Simulation summary

compound & space group & system & theory & remark & result & measured \\
\hline
MgGeO2 & Amm2, #38 & P = 15 GPa & DFT-PBEsol & - & average volume per atom 10.2 Å^3/atom & - \\
MgSnGe2O7 & C2, #5 & - & DFT (LDA) & - & enthalpy of formation -2.19 eV per atom & - \\
cubic K2PtBr6 & Fm-3m & +1.2% shear strain between [110] and [001] & DFT-PBE & doubtful: the differences between the cells may be largely numerical noise or rounding & electron effective mass m* 0.51 mₑ & - \\
KLaTi2O6 & Amm2, #38 & - & hybrid DFT (HSE06) & - & calculated energy gap 3.52 eV & - \\
CuInNF & R3m, #160 & - & PBE+D3 & - & DOS near E_F (about ±0.2 eV) 0.228 states/eV per atom; ⟨v_F⟩ 1.920 10⁵ m/s & - \\
GaBP2 & P-4m2, #115 & P = 1.5 GPa & DFT (r2SCAN) & - & cell parameter a 3.474 Å; unit-cell edge length c 5.127 Å; crystal density 3.823 g/cm^3; mean NN distance 2.105 Å; average B-site bond length (4 nearest neighbors) 2.046 Å & - \\
Rb2PdAgF6 & I4/mmm & -3% uniaxial strain along [001] & DFT (r2SCAN) & - & DOS near E_F (about ±0.2 eV) 0.322 states/eV per atom; strain energy 2.176 meV atom⁻¹; uniaxial stress σ (positive in tension) -1.655 GPa & - \\
Sn3STe2 & P-3m1, #164 & - & SevenNet-l3i5 (machine-learned potential) & - & average volume per atom 29.8 Å^3/atom & - \\
CoNiSi4 & R-3m, #166 & [11-20] axis strained uniaxially by +1.5% & DFT (r2SCAN) & doubtful: it includes the strain energy of another functional's geometry & strain energy 4.685 meV atom⁻¹ & - \\
BN & Fmm2 & - & rev-vdW-DF2 & - & hole effective mass m_h* harmonically averaged over directions 0.932 mₑ & - \\
TiCrCo4 & F-43m, #216 & biaxially strained by -1.5% in the (001) plane & DFT-PBE & - & crystal density 7.781 g/cm^3; mean NN distance 2.437 Å; shortest Cr nearest-neighbour distance 2.714 Å; longest center-to-vertex distance in the Cr coordination polyhedron 2.855 Å; lattice strain Δd/d_0 of the (001) planes 1.202 % & - \\
GaSe & - & isolated sheet & DFT-PBEsol & without LO-TO splitting & highest Γ-point phonon frequency 306 1/cm & - \\
RbVReO6 & Ima2 & - & PBE+U & - & net magnetization 0.11 μB per atom & - \\
rock-salt HfN & Fm-3m & - & DFT (r2SCAN) & - & DOS near E_F (about ±0.2 eV) 0.293 states/eV per atom; ⟨v_F⟩ 11.22 10⁵ m/s; G_VRH 168.6 GPa; VRH Young's modulus 424.1 GPa; elastic constant C11 630.5 GPa; elastic constant C12 123.0 GPa & shear modulus 174 GPa (rock salt), Young's modulus 464 GPa (NaCl type), C11 679 GPa (rock salt), C12 119 GPa (295 K, neutron scattering) \\
SiGe & Imm2, #44 & biaxially strained by -1.5% in the (100) plane & DFT-PBE & - & calculated E_g (direct) 0.975 eV & - \\
rock-salt RbBr & - & - & revPBE & - & average volume per atom 47.0 Å^3/atom & volume 40.65 Å³/atom (diffraction) \\
SbVAs2F2 & P-6m2, #187 & biaxially strained by -3% in the (0001) plane & PBE+D3(BJ) & - & DOS near E_F (about ±0.2 eV) 0.369 states/eV per atom; strain energy 21.51 meV atom⁻¹; average in-plane normal stress (+ tensile, − compressive) -7.058 GPa & - \\
LiZnN & P-43m, #215 & - & PET-MAD-S 1.6 (machine-learned potential) & - & enthalpy of formation -0.37 eV per atom & LiZnN (F-43m): formation enthalpy -137 kJ/mol (powder, high-temperature oxide melt drop solution calorimetry) \\
LaB6 & Pm-3m, #221 & P = 8 GPa & MACE-MPA-0 (machine-learned potential) & without LO-TO splitting & highest Γ-point phonon frequency 1311 1/cm & LaB6 (Pm-3m) at ambient pressure: highest zone-centre phonon 1242 cm⁻¹ (A1g mode, Raman) \\
FeCoB & Ima2, #46 & - & DFT (LDA) & - & DOS near E_F (about ±0.2 eV) 0.840 states/eV per atom; degree of spin polarisation around E_F -31.36 %; largest single-site spin moment (m_max) 1.899 μB & - \\
TaTeSe & - & sheet, on the lattice of MoTeSe & DFT (r2SCAN) & - & lowest optical-branch frequency at the BZ center (negative for an imaginary mode) -97.98 1/cm & - \\
Mo2Co & Fm-3m, #225 & P = 3 GPa & DFT (LDA) & - & DOS near E_F (about ±0.2 eV) 1.229 states/eV per atom; ⟨v_F⟩ 3.498 10⁵ m/s & - \\
ScPb2NbO6 & Pmm2, #25 & [010] axis strained uniaxially by +1.5% & MACE-MPA-0+D3(BJ) (machine-learned potential) & - & strain energy 1.631 meV atom⁻¹; uniaxial stress σ (positive in tension) 2.475 GPa & - \\
W3MoS8 & - & isolated sheet, uniaxial strain ε_yy = -1%, y in-plane and ⊥ shortest lattice vector & HSE06@PBE & - & calculated energy gap 2.41 eV & - \\
GdRuNiSi2 & I-4m2, #119 & [001] axis strained uniaxially by +2.25% & LDA (VWN) & - & net magnetization 1.41 μB per atom & - \\
Y2TaNbO8 & C2, #5 & - & DFT (r2SCAN) & - & average volume per atom 12.3 Å^3/atom & - \\
PtAu3Bi2Sn2 & P3m1, #156 & P = 1 GPa & DFT-PBE & - & D(E_F) 0.436 states/eV per atom & - \\
ZnCuO2 & P4/mmm, #123 & - & DFT (LDA) & doubtful: it includes the strain energy of another functional's geometry & enthalpy of formation -1.24 eV per atom & - \\
NbO2 & I4_1/amd, #141 & - & AM05 & doubtful: it includes the strain energy of another functional's geometry & E − E(C2/m) -2.09 meV atom⁻¹ & - \\
antifluorite Na2S & Fm-3m, #225 & biaxially strained by -1.6% in the (001) plane & DFT-PBE & - & lowest optical-branch frequency at the BZ center (negative for an imaginary mode) 183.2 1/cm & - \\
MnS2 & Fd-3m & - & MACE-MPA-0 (machine-learned potential) & - & enthalpy of formation -0.56 eV per atom & MnS2 (Pa-3): formation enthalpy -225.71 kJ/mol (298 K) \\
PtGe & P-3m1, #164 & - & SCAN & doubtful: it relaxed to a cell whose proportions differ from the given one's by over 8% & DOS near E_F (about ±0.2 eV) 0.385 states/eV per atom & - \\